Simulation summary

* Al3BN4 in Cm, (010) surface: r2SCAN meta-GGA specific surface energy 1.91 J/m^2
* chalcopyrite ZnSnP<sub>2</sub> in I-42d: HSE06 hybrid DFT calculated minimum direct energy gap 1.73 eV [experiment: band gap = 1.66 eV (298 K, direct)]
* CaMgTe<sub>2</sub> in R-3m: r2SCAN meta-GGA volume per atom 29.3 Å^3/atom
* Ca2TaMoO6 in P21/c, double counting: following, kelvin: 600: r²SCAN+DMFT at 600 K DMFT magnetic-ion character of the band-edge states (lesser of the two edge values, 0 if there is no gap or a broad band defines it) 69 %
* K<sub>2</sub>Fe<sub>4</sub>O<sub>7</sub> in P-31m: spin-polarised G0W0@HSE06 HSE06+G0W0 offset of the lowest empty d level above the conduction band minimum 0.00 eV
* Ca<sub>2</sub>CuIn<sub>3</sub> in Cm: r2SCAN meta-GGA volume per atom 24.7 Å^3/atom
* α-GaPO4 in P3121: evGW0 calculated band gap E<sub>g</sub> 8.71 eV [experiment: band gap = 7.1 eV]
* KIF<sub>4</sub> in I4/mcm: diffusion Monte Carlo on cohesion (with LDA's fixed nodes) DMC atomization energy per atom 2.88 eV/atom
* Ba3ZnO4 in Pnma: r2SCAN meta-GGA total magnetic moment per atom 0.00 Bohr magnetons per atom
* SbAsTeSe<sub>2</sub> in R3m: r²SCAN+rVV10 total magnetic moment per atom 0.00 Bohr magnetons per atom
* RbLa(SeO3)2 in C2/c, (001) surface: r²SCAN+rVV10 specific surface energy 0.40 J/m^2
* monoclinic V<sub>2</sub>O<sub>3</sub>, start: r²SCAN+U: DFT (r²SCAN+U) band gap of the r2SCAN+U starting point for G0W0 0.66 eV
* Ca<sub>3</sub>MgO<sub>4</sub> in Cmmm: r2SCAN meta-GGA theoretical density 3.41 g cm⁻³, decomposition energy ΔE<sub>d</sub> (compound minus competing phases) 85 meV per atom, atomisation energy per atom 5.49 eV/atom
* Rb<sub>3</sub>AuPb<sub>4</sub> in Pmmn, (010) surface: r2SCAN meta-GGA specific surface energy 0.21 J/m^2
* Li2SrSiTe4 in I-42m: diffusion Monte Carlo on cohesion (with LDA's fixed nodes) DMC atomization energy per atom 3.46 eV/atom
* OsSn in P2<sub>1</sub>3: r2SCAN meta-GGA total magnetic moment per atom 0.00 Bohr magnetons per atom
* Gd2Ni(SO4)2(TeO3)2 in P-1: r²SCAN+U bulk modulus K 50 GPa
* Fe2Co2Al7 in C2/m: r2SCAN meta-GGA maximum on-site magnetic moment 2.00 μ_B, volume magnetization μ<sub>0M</sub> 0.40 T, modulus of the electron spin polarization P(E<sub>F</sub>) 22 %, ferromagnetic stabilization energy relative to the lowest competing magnetic order 18 meV per magnetic atom
* CaTi<sub>2</sub>Ir<sub>2</sub> in I4/mmm: r²SCAN+DMFT at 600 K with a fixed double counting DMFT magnetic-ion character of the band-edge states (lesser of the two edge values, 0 if there is no gap or a broad band defines it) 0.00 %
* Li<sub>4</sub>Y<sub>3</sub>VO<sub>8</sub> in C2: r²SCAN+U total magnetic moment per atom 0.00 Bohr magnetons per atom
* K<sub>2</sub>V<sub>3</sub>O<sub>8</sub> fresnoite: r2SCAN meta-GGA volume per atom 15.9 Å^3/atom
* ZnMnS2 in P3m1, (10-10) surface: r2SCAN meta-GGA specific surface energy 0.54 J/m^2
* Pt3Pb2Se2 in R-3m: r²SCAN+rVV10 theoretical density 12.46 g cm⁻³, decomposition energy ΔE<sub>d</sub> (compound minus competing phases) 65 meV per atom, atomisation energy per atom 4.61 eV/atom, Fermi-level density of states 0.27 per eV per atom
* Mg<sub>2</sub>CoH<sub>5</sub> in I4mm: r2SCAN meta-GGA theoretical density 2.93 g cm⁻³, decomposition energy ΔE<sub>d</sub> (compound minus competing phases) 12 meV per atom, atomisation energy per atom 2.76 eV/atom [experiment: Mg2CoH5 (P4/nmm): density = 2.882 g/cm³]